Within optB88-vdW, lithium oxide (space group Fm-3m) is found to have a V/N of 8 Å^3/atom. Experiment gives it a volume of 8.22 Å³/atom (diffraction).
LiLaTe2 (space group R-3m) was studied in DFT-PBEsol, where its Debye temperature from elastic constants equals 186.2 K.